DFT results

LiVSe2 (No. 160) was studied in r2SCAN, where its mean atomic volume equals 17.0 Å³/atom.
Within r2SCAN, Ba2Cu3AuP8 (C2) is found to have a mean atomic volume of 21.6 Å³/atom.
Within PBEsol, IrPd2Zn5 (No. 139) is found to have a mean atomic volume of 13.6 Å³/atom.
Within EAM (force field), Pt2Co3Cu3 (No. 21) is found to have a mean atomic volume of 11.9 Å³/atom.
Within PBEsol, Sr4Cu2O4BrClI2 (No. 38) is found to have a mean atomic volume of 20.7 Å³/atom.
TaMo2W6 (No. 44) was studied in SevenNet-0 (machine-learned potential), where its mean atomic volume equals 16.3 Å³/atom.
Within MACE-MPA-0 (machine-learned potential), Fe4PdPt4 (No. 139) is found to have a mean atomic volume of 14.3 Å³/atom.
Within HSE06, HfTiGe2O8 (No. 44) is found to have a mean atomic volume of 10.3 Å³/atom.
CuIr3In8 (No. 221) was studied in PET-MAD-S 1.6 (machine-learned potential), where its mean atomic volume equals 21.4 Å³/atom.
Ac4CuAg3O4SeS3 (Cm) was studied in HSE06, where its mean atomic volume equals 20.1 Å³/atom.
Within PET-OMat-S (machine-learned potential), DyRu2Si2 (No. 69) is found to have a mean atomic volume of 16.7 Å³/atom. Measurements on DyRu2Si2 (I4/mmm) find a volume of 16.04 Å³/atom (diffraction).
Th2S2SeH2 (R-3m) was studied in r2SCAN+D3(BJ), where its mean atomic volume equals 20.5 Å³/atom.
SrLiSn (No. 187) was studied in PET-OMAD-S (machine-learned potential), where its mean atomic volume equals 27.3 Å³/atom.
Sc2Zn2Sn (No. 12) was studied in OFR2, where its mean atomic volume equals 18.7 Å³/atom.
Within SevenNet-l3i5 (machine-learned potential), Sc6MnGa5 (No. 71) is found to have a mean atomic volume of 18.6 Å³/atom.
Within PET-OMat-S (machine-learned potential), Y8CoAu2 (No. 12) is found to have a mean atomic volume of 26.5 Å³/atom.
Mo6CuPt (Pm-3) was studied in GAM, where its mean atomic volume equals 15.3 Å³/atom.
Within PBEsol, Ag2SiTe3 (No. 36) is found to have a mean atomic volume of 29.4 Å³/atom.
RbKBa4Bi2O10 (No. 12) was studied in r2SCAN+D4, where its mean atomic volume equals 18.8 Å³/atom.
HfZr3P3O (No. 71) was studied in r2SCAN, where its mean atomic volume equals 16.8 Å³/atom.
Within r2SCAN+D3(BJ)-ATM, TiAl (titanium monoaluminide) (No. 51) is found to have a mean atomic volume of 16.0 Å³/atom.
Within r2SCAN+rVV10, SnSCNF (No. 62) is found to have a mean atomic volume of 19.3 Å³/atom.
CaCuAsF (P4/nmm) was studied in r2SCAN, where its mean atomic volume equals 16.3 Å³/atom.
Within PBEsol, LaBiPbSnO6 (No. 146) is found to have a mean atomic volume of 15.6 Å³/atom.